Experimentally, SrZrO3 (Pnma) has a = 5.811, b = 8.196, c = 5.791 Å (diffraction, on the paper's own axes). Experimentally, unstrained SrZrO3 (Pnma) has a density of 5.48 g/cm³. When SrZrO3 [Pnma] (-0.75% uniaxial strain along [010]) is calculated with PBEsol, the lattice constant a is 5.824 Å, the lattice constant b is 8.101 Å, the lattice constant c is 5.771 Å, the density is 5.533 g/cm³, the mean distance to the nearest neighbour is 2.168 Å and the shortest distance from Zr to its first shell of neighbours is 2.081 Å.

When Pb4SnS5 [I4/mmm] (at 8 GPa) is calculated with PBE, the lattice constant a is 4.061 Å, the lattice constant c is 28.72 Å, the density is 7.766 g/cm³, the mean distance to the nearest neighbour is 2.848 Å, the shortest distance from Pb to its first shell of neighbours is 2.869 Å and the longest distance from Pb to its first shell of neighbours is 2.927 Å.

As measured, Si2CN4 (Aea2) has a = 5.44, b = 13.58, c = 4.81 Å (powder, diffraction, on the paper's own axes). When Si2CN4 [Aea2] is calculated with PBE, the lattice constant a is 5.528 Å, the lattice constant b is 14.01 Å, the lattice constant c is 4.896 Å, the density is 2.176 g/cm³, the mean distance to the nearest neighbour is 1.500 Å and the shortest distance from C to its first shell of neighbours is 1.211 Å.

Experiment gives unstrained CO2 (solid, Pa-3) a density of 1582 kg/m³ (183 K). We ran PBE on α-cristobalite-like CO2 (+1.5% uniaxial deformation along [001]) and found that its lattice constant a is 4.066 Å, its lattice constant c is 5.740 Å, its density is 3.081 g/cm³, its mean distance to the nearest neighbour is 1.383 Å, its shortest distance from C to its first shell of neighbours is 1.383 Å and its longest distance from C to its first shell of neighbours is 1.430 Å.

We ran PBE+D3(BJ) on VPt2Se6 [C2/m] and found that its lattice constant a is 19.06 Å, its lattice constant b is 3.658 Å, its lattice constant c is 5.164 Å, its density is 8.439 g/cm³, its mean distance to the nearest neighbour is 2.516 Å and its β of the conventional cell is 90.30 °.

We ran PBEsol on MgB2TiO6 [R-3] and found that its lattice constant a is 4.657 Å, its lattice constant c is 14.52 Å, its density is 3.469 g/cm³ and its mean distance to the nearest neighbour is 1.515 Å.

In the lab, unstrained Ge3N4 (α, P31c) shows a = 8.196, c = 5.93 Å and a density of 5.25 g/cm³. We ran PBEsol on α-Ge3N4 (-1.5% uniaxial deformation along [1-100]) and found that its lattice constant a is 8.143 Å, its lattice constant c is 5.966 Å, its density is 5.258 g/cm³, its mean distance to the nearest neighbour is 1.831 Å, its shortest distance from N to its first shell of neighbours is 1.822 Å and its longest distance from N to its first shell of neighbours is 1.850 Å.

When ScInGa2O6 [P3m1] is calculated with PBEsol, the lattice constant a is 3.315 Å, the lattice constant c is 12.16 Å, the density is 5.673 g/cm³, the mean distance to the nearest neighbour is 2.015 Å, the shortest distance from Sc to its first shell of neighbours is 1.914 Å and the longest distance from Sc to its first shell of neighbours is 2.132 Å.

We ran PBEsol on Al2Ga2NP3 [R3m] (at 1.5 GPa) and found that its lattice constant a is 3.682 Å, its lattice constant c is 36.35 Å, its density is 3.506 g/cm³, its mean distance to the nearest neighbour is 2.197 Å, its shortest distance from Ga to its first shell of neighbours is 1.945 Å and its longest distance from Ga to its first shell of neighbours is 2.334 Å.

We ran PBE on TiVO4 [Cmmm] (-0.75% biaxial strain in the (100) plane) and found that its lattice constant a is 6.534 Å, its lattice constant b is 6.528 Å, its lattice constant c is 2.884 Å, its density is 4.395 g/cm³, its mean distance to the nearest neighbour is 1.929 Å and its shortest distance from O to its first shell of neighbours is 1.916 Å.

In the lab, Sr2RhO4 (I4/mmm) shows a = 3.85, c = 12.9 Å (K2MgF4 type). When Sr2RhO4 [I4/mmm] is calculated with PBEsol, the lattice constant a is 3.871 Å, the lattice constant c is 12.56 Å, the density is 6.038 g/cm³ and the mean distance to the nearest neighbour is 2.101 Å.

We ran PBE on Ta2Nb4C3 [P-3m1] (-0.75% uniaxial deformation along [1-100]) and found that its lattice constant a is 3.115 Å, its lattice constant c is 14.97 Å, its density is 10.11 g/cm³, its mean distance to the nearest neighbour is 2.188 Å, its shortest distance from Ta to its first shell of neighbours is 2.186 Å and its longest distance from Ta to its first shell of neighbours is 2.195 Å.